Q: What does PBEsol give for Zr4N [Cmce]?
A: The bulk modulus B is 119 GPa.

Task: estimate the PBEsol result for cubic barium metastannate.
Answer: bulk modulus B 151 GPa
Experiment gives it a bulk modulus of 176 GPa (cubic perovskite, powder, 300 K, high-pressure synchrotron x-ray diffraction).